At the r2SCAN+rVV10 level, bcc SF6 [Im-3m] shows a formation enthalpy of -1.94 eV per atom.
According to a model fitted to full electron-phonon transport (PBEsol, on bands fitted to HSE06's, with spin-orbit coupling), KRhTe2 (potassium rhodium telluride) [#166] (carriers: electrons) has a maximum n-type power factor (direction-averaged, from a model fitted to full matrix elements) of 64 μW/(cm K²).
In the lab, NaO4Re (I41/a) shows a density of 5.24 g/cm³. At the r2SCAN+rVV10 level, scheelite-type NaO4Re shows a crystallographic density D_x of 5.68 g/cm3, a signed distance to the hull of all other phases (positive above) of -191 meV atom⁻¹ and a crystal binding energy relative to isolated atoms of 5.42 eV per atom.
At the GGA-PBEsol level, the (0001) surface of SnTaS2 (tin tantalum sulfide) [#194] shows a surface energy σ of 0.44 J/m2.
At the r2SCAN+rVV10 level, SSeW [#174] shows a volume of 20.2 Å³/atom.
According to r2SCAN+rVV10, NaCaSnCl5 (sodium calcium tin chloride) [#1] has a net spin moment of 0.00 Bohr magnetons per atom.
At the r²SCAN level, the (10-12) surface of KF (potassium fluoride) [#194] shows a surface energy σ of 0.37 J/m2.
At the r2SCAN+rVV10 level, the (111) surface of BiV3O9 [C2/c] (remark: may be polar) shows a surface energy σ of 0.41 J/m2.
At the r2SCAN+U level, Nb3Ni4O24Sb4Ta [#1] shows a crystallographic density D_x of 6.45 g/cm3 and a signed distance to the hull of all other phases (positive above) of 54 meV atom⁻¹.
Experimentally, Al2O3 (R-3c) has a density of 3970 kg/m³ (hexagonal) and a cohesive energy of 6.38 eV per atom (rhombohedral, atomization enthalpy at 298 K, thermochemical cycle). According to r²SCAN, corundum (Al2O3) has a crystallographic density D_x of 3.99 g/cm3, a signed distance to the hull of all other phases (positive above) of -313 meV atom⁻¹ and a crystal binding energy relative to isolated atoms of 6.45 eV per atom.
According to r2SCAN+D4, GeS [Cmc21] has a modulus of rigidity (G) of 15 GPa and a Young's modulus of 39 GPa.
According to GGA-PBEsol, MnFeNiSi (manganese iron nickel silicide) [#216] has an electrical resistivity due to phonon scattering at room temperature along the least resistive direction of 17.38 μΩ-cm, a mean spin polarisation of the phonon-limited current of 76 %, an abs(mean current spin polarization), e–ph scattering only of 76 % and a maximum spin polarization of the phonon-limited current over all directions of 76 %.
According to the Bethe-Salpeter equation (on r2SCAN's bands), ordered Hf0.25Ti0.75O2 [#115] (gap: G0W0) has a BSE binding energy of the lowest singlet exciton of 0.294 eV, a splitting between the lowest singlet and the lowest bright exciton of 131 meV, an energy difference ΔE between the first non-dark singlet state and the lowest singlet state of 0.000 meV, a total oscillator strength of the lowest bright exciton of 1.27 per nm³, a first bright exciton's oscillator strength in its most strongly absorbed polarisation of 1.9 per nm³ and an exciton singlet–triplet splitting of 12.5 meV.
At the r2SCAN+U level, Cu2MgTiO4 (copper magnesium titanium oxide) [#10] shows a modulus of rigidity (G) of 58 GPa and a Young's modulus of 154 GPa.
According to HSE, Mg2HgPo3 [Fdd2] has a computed minimum direct band gap of 0.72 eV.
At the r²SCAN level, Sr3Ta2O8 [C2/c] shows a lattice thermal conductivity κ_a at room temperature from r2SCAN BTE calculations of 3.96 W/(m K), a r2SCAN lattice thermal conductivity κ_L in the b direction at room temperature from the phonon Boltzmann equation of 3.58 W/(m K), a κ_L along c at room temperature (r2SCAN-BTE) of 4.45 W/(m K), a phonon mean free path at 50% cumulative lattice thermal conductivity at room temperature (BTE, r2SCAN) of 55.4 nm, an isotopically pure average lattice thermal conductivity at room temperature (r2SCAN, BTE) of 3.99 W/(m K) and a four-phonon scattering fraction for heat-carrying modes at room temperature from the Boltzmann transport equation with r2SCAN of 4.2 %.
Experiment gives Rb2PtC2 (P-3m1) a volume of 26.08 Å³/atom (diffraction). According to r²SCAN, Rb2PtC2 [P4122] has a volume of 26.2 Å³/atom.
At the r2SCAN+DMFT at 600 K with no U on the anions and a fixed double counting level, LiMnCrO4 (lithium manganese chromium oxide) [#91] (double counting: fixed, bands: r2scan, kelvin: 600, wavelength: 633) shows a R(633 nm) from DMFT of 21 %, an absorption coefficient at a wavelength of 633 nm from dynamical mean-field theory of 3.2 per μm, a photon energy at α = 5 × 10⁴ cm⁻¹ for an insulator in DMFT of 1.1 eV and a DMFT solar absorptance of an insulating film 200 nm thick of 68 %.
According to AMSET without the carriers' screening of phonons (r2SCAN's bands fitted to HSE06's, with spin-orbit coupling), TlCuZrS3 [Cmcm] (temperature: 900, bands: hse06, carriers: electrons, doping: 19) has a Seebeck coefficient calculated with AMSET at 900 K and an electron concentration of 10¹⁹ cm⁻³ of -545 μV K⁻¹, an AMSET-calculated power factor (PF) at 900 K, maximised over electron concentration of 11.2 μW/(cm K²), a (S²σ)_max along the best-performing axis (n-type, T = 900 K, AMSET) of 31.9 μW/(cm K²), a thermoelectric power factor (PF) anisotropy ratio, best/worst axis, with electron doping optimised for the best axis (AMSET, T = 900 K) of 56.7 and a peak dimensionless figure of merit for electron carriers at 900 K with an assumed phonon thermal conductivity κ_ph of 0.68.
At the r2SCAN+U+rVV10 level, Ni2TiO4 (nickel titanium oxide) [#227] (temperature: 300) (remark: without scattering by spins) shows a phonon thermal conductivity κ_ph in the direction where it is highest, from the Boltzmann equation with r2SCAN+U at room temperature of 25.59 W/(m K), an average lattice thermal conductivity of the isotopically pure crystal at room temperature (BTE, r2SCAN+U) of 26.12 W/(m K), a BTE-calculated LTC along the a axis at room temperature using r2SCAN+U of 25.59 W/(m K), a r2SCAN+U phonon thermal conductivity in the b direction at room temperature from the Boltzmann transport equation of 25.59 W/(m K) and a κ_L along c at room temperature (r2SCAN+U, phonon BTE) of 25.59 W/(m K).
At the an optimally tuned hybrid (PBE-based) level, NaBiCl4 (sodium bismuth chloride) [#13] shows a SR exact-exchange weight from optimal tuning of 42.0 % and a mean-square spread of the Wannier orbital chosen for optimal tuning of 1.33 Å².
According to r²SCAN, Cs5RbO (cesium rubidium oxide) [#71] has an energy width ΔE of the transparent range above the lowest plasmon resonance of 9.25 eV, a photon-energy span of the hyperbolic band of 0.00 eV, a chroma C* of 48, a CIELAB L* of 51, a red–green coordinate a* of 17 and a CIE b* of 45.
At the r²SCAN level, Ga2AlP3 (gallium aluminum phosphide) [#119] shows a crystallographic density D_x of 3.52 g/cm3, a signed distance to the hull of all other phases (positive above) of 3 meV atom⁻¹ and a crystal binding energy relative to isolated atoms of 3.83 eV per atom.
According to Boltzmann equation in r2SCAN+rVV10, TlBiS4 (thallium bismuth sulfide) [#54] (temperature: 300) has a lattice thermal conductivity (κ_xx + κ_yy + κ_zz)/3 at room temperature (r2SCAN, BTE) of 0.76 W/(m K), a lattice thermal conductivity along the least conductive direction at room temperature (BTE, r2SCAN) of 0.52 W/(m K), a κ_L,max/κ_L,min at room temperature (r2SCAN, BTE) of 1.85, a mean fractional phonon linewidth at room temperature from r²SCAN Boltzmann transport calculations of 5.80 % and a relative coherence contribution to the lattice thermal conductivity at room temperature (BTE, r2SCAN) of 25.00 %.
According to r²SCAN, Rb2NaBiF6 (rubidium sodium bismuth fluoride) [#12] has a crystallographic density D_x of 4.76 g/cm3 and a crystal binding energy relative to isolated atoms of 3.85 eV per atom.
According to phonons alone in r2SCAN, at 300 K, Na5Ca2LaN2 (sodium calcium lanthanum nitride) [#156] (spin-orbit: if heavy) has a phonon-limited electrical resistivity at room temperature (r2SCAN, including any spin-orbit correction) of 7.40 μΩ-cm and an electronic mean free path ℓ at room temperature from r²SCAN, with any spin–orbit coupling correction included of 29.2 nm.
At the r²SCAN level, L12 Ni3V shows a net spin moment of 0.00 Bohr magnetons per atom.
At the r²SCAN level, Mg2SnBi4 intermetallic [#160] shows a crystallographic density D_x of 7.51 g/cm3, a signed distance to the hull of all other phases (positive above) of 98 meV atom⁻¹, a crystal binding energy relative to isolated atoms of 2.32 eV per atom and a density of states at the Fermi level of 0.012 per eV per atom.
According to HSE, CuAuGa2Te4 [Pc] has a computed minimum direct band gap of 0.92 eV.
At the r²SCAN level, BaPbAl4O8 (barium lead aluminum oxide) [#40] shows a crystallographic density D_x of 4.70 g/cm3, a signed distance to the hull of all other phases (positive above) of 18 meV atom⁻¹ and a crystal binding energy relative to isolated atoms of 6.01 eV per atom.
At the r2SCAN+rVV10 level, Ag3TaTe4 (silver tantalum telluride) [#215] (temperature: 300) shows a lattice thermal conductivity along the most conductive direction at room temperature (BTE, r2SCAN) of 2.22 W/(m K), an isotopically pure average lattice thermal conductivity at room temperature (r2SCAN, BTE) of 2.23 W/(m K), a four-phonon scattering fraction for heat-carrying modes at room temperature from the Boltzmann transport equation with r2SCAN of 33.5 %, a phonon mean free path at 50% cumulative lattice thermal conductivity at room temperature (BTE, r2SCAN) of 85.1 nm, a lattice thermal conductivity κ_a at room temperature from r2SCAN BTE calculations of 2.22 W/(m K) and a r2SCAN lattice thermal conductivity κ_L in the b direction at room temperature from the phonon Boltzmann equation of 2.22 W/(m K).
At the r2SCANh level, NaAu3Ga4S8 [C2] shows a computed minimum direct band gap of 1.97 eV, a computed band-gap energy (incl. SOC) of 1.84 eV, a crystallographic density D_x of 5.04 g/cm3 and a signed distance to the hull of all other phases (positive above) of 33 meV atom⁻¹.